Simulation summary

Formula & Space group & measured & Functional & Formation energy [eV per atom] \\
\hline
monoclinic Li2NiSnO4 & P2/m & - & r²SCAN+U & -1.89 \\
MgSiO2(OH)2 & Pm & - & r²SCAN+D3 & -2.24 \\
K3HgI5 & Cmc21 & - & r²SCAN+rVV10 & -1.20 \\
Rh2O3(II)-type gallium sesquioxide & - & Ga2O3 (C2/m): formation enthalpy -1089 kJ/mol (298 K, Kubaschewski thermochemical tables) & DFT-r2SCAN & -2.01 \\